Calculated properties

At the vdW-DF3-opt2 level, CsCl-type TmCd (Pm-3m) shows a C33 of 85.5 GPa, a C44 of 48.0 GPa and a C66 of 48.0 GPa. In the lab, HfN (Fm-3m) shows a C44 of 150 GPa (rock salt). According to r2SCAN+D3, rock-salt HfN has a C33 of 631 GPa, a C44 of 127 GPa and a C66 of 127 GPa. In the lab, GeO2 (P42/mnm) shows a C33 of 599.4 GPa (single crystal, ultrasonics), a C44 of 161.5 GPa (single crystal, ultrasonics) and a C66 of 258.4 GPa (rutile structure, 298 K). At the BEEF-vdW level, rutile GeO₂ (P4₂/mnm) shows a C33 of 494 GPa, a C44 of 130 GPa and a C66 of 222 GPa. According to PBE0, chalcopyrite ZnGeP₂ (I-42d) has a C33 of 135 GPa, a C44 of 69.7 GPa and a C66 of 67.9 GPa. At the LDA level, rock-salt MgS (Fm-3m) shows a C33 of 164 GPa, a C44 of 57.0 GPa and a C66 of 57.0 GPa. Measurements on ZnO (P63mc) find a C33 of 210.9 GPa (zincite, single crystal, 298 K), a C44 of 42.47 GPa and a C66 of 44.29 GPa (wurtzite). According to PBE+D3, wurtzite ZnO (P63mc) has a C33 of 205 GPa, a C44 of 35.0 GPa and a C66 of 38.0 GPa. At the PBE+U level, Ca₂Fe₂O₅ (calcium iron oxide) (Pnma) shows a C33 of 198 GPa, a C44 of 61.3 GPa and a C66 of 58.5 GPa. At the AM05 level, ScAlO₃ perovskite shows a C33 of 388 GPa, a C44 of 116 GPa and a C66 of 155 GPa. At the r2SCAN+D4 level, pyrochlore La₂Zr₂O₇ shows a C33 of 284 GPa, a C44 of 94.6 GPa and a C66 of 94.6 GPa. At the SCAN level, LaPdBi intermetallic (F-43m) shows a C33 of 143 GPa, a C44 of 31.9 GPa and a C66 of 31.9 GPa. At the revPBE level, NaSi3BO8 (P-1) shows a C33 of 99.4 GPa, a C44 of 54.3 GPa and a C66 of 33.1 GPa. Experimentally, Ru (P63/mmc) has a C33 of 624.2 GPa (hcp, single crystal, 298 K, adiabatic), a C44 of 189.2 GPa (hexagonal, single crystal, 293 K, ultrasonic) and a C66 of 191.3 GPa (hcp, single crystal, 173 K). According to LDA, Ru has a C33 of 744 GPa, a C44 of 214 GPa and a C66 of 221 GPa. At the revPBE+D3 level, NaLiHSiB₃O₈ (P2₁/c) shows a C33 of 134 GPa, a C44 of 33.1 GPa and a C66 of 28.8 GPa. At the vdW-DF-cx level, MnWO₄ (manganese tungsten oxide) (P2/c) shows a C33 of 270 GPa, a C44 of 69.0 GPa and a C66 of 46.1 GPa. Experimentally, TlCl (Pm-3m) has a C44 of 7.6 GPa (single crystal). According to r2SCAN, B2 TlCl has a C33 of 47.2 GPa, a C44 of 9.5 GPa and a C66 of 9.5 GPa. At the rev-vdW-DF2 level, gamma'-MoC (P6₃/mmc) shows a C33 of 482 GPa, a C44 of 172 GPa and a C66 of 178 GPa. In the lab, Mg2Ge (Fm-3m) shows a C44 of 46.5 GPa. According to rev-vdW-DF2, antifluorite Mg₂Ge has a C33 of 111 GPa, a C44 of 43.4 GPa and a C66 of 43.4 GPa. According to optB86b-vdW, orthorhombic LaGaO₃ has a C33 of 290 GPa, a C44 of 93.1 GPa and a C66 of 96.2 GPa. At the B3LYP level, cyanospinel K₂Hg(CN)₄ shows a C33 of 21.1 GPa, a C44 of 3.2 GPa and a C66 of 3.2 GPa. As measured, Mg3Al2Si3O12 (Ia-3d) has a C44 of 92 GPa (pyrope, single crystal, 298 K, adiabatic). At the vdW-DF-cx level, Mg₃Al₂Si₃O₁₂ garnet shows a C33 of 286 GPa, a C44 of 88.7 GPa and a C66 of 88.7 GPa. Measurements on KMnF3 (Pm-3m) find a C44 of 25.6 GPa (cubic, single crystal, Brillouin scattering). At the PBE+D3 level, cubic perovskite KMnF₃ (Pm-3m) shows a C33 of 107 GPa, a C44 of 23.3 GPa and a C66 of 23.3 GPa. At the rVV10 level, hexagonal HfB₂ shows a C33 of 437 GPa, a C44 of 256 GPa and a C66 of 259 GPa. According to r2SCAN+rVV10, BaMnF₄ (barium manganese fluoride) (Cmc2₁) has a C33 of 66.6 GPa, a C44 of 20.9 GPa and a C66 of 24.8 GPa. According to r2SCAN, Be3Mn4Si3O12S (P-43n) has a C33 of 169 GPa, a C44 of 54.2 GPa and a C66 of 54.2 GPa. According to BLYP, AlB2-type VB₂ has a C33 of 435 GPa, a C44 of 184 GPa and a C66 of 259 GPa. According to r2SCAN+rVV10, β-CoAl has a C33 of 330 GPa, a C44 of 162 GPa and a C66 of 162 GPa. According to vdW-DF2, Bi2Ge3O9 (P63/m) has a C33 of 66.8 GPa, a C44 of 25.8 GPa and a C66 of 35.5 GPa. Experiment gives Ca3Ga3TaSi2O14 (P321) a C33 of 227.3 GPa (296 K, at constant electric field), a C44 of 39.02 GPa (4.2 K, ultrasonic pulse-echo) and a C66 of 44.2 GPa (langasite type, single crystal, 298 K, resonance-antiresonance). At the vdW-DF2 level, langasite-type Ca₃Ga₃TaSi₂O₁₄ shows a C33 of 196 GPa, a C44 of 14.7 GPa and a C66 of 37.4 GPa. At the r2SCAN0 level, NaCl-type CaTe shows a C33 of 91.4 GPa, a C44 of 21.5 GPa and a C66 of 21.5 GPa. Experiment gives Al2O3 (R-3c) a C33 of 502 GPa (sapphire, single crystal), a C44 of 146.8 GPa (corundum, 298 K) and a C66 of 167 GPa (trigonal, single crystal). According to LAK, corundum (Al₂O₃) has a C33 of 517 GPa, a C44 of 154 GPa and a C66 of 174 GPa. According to vdW-DF2, CoSb₃ (cobalt antimonide) (Im-3) has a C33 of 132 GPa, a C44 of 38.9 GPa and a C66 of 38.9 GPa. According to HSEsol, alpha-Mg₃Bi₂ has a C33 of 78.4 GPa, a C44 of 14.7 GPa and a C66 of 17.1 GPa.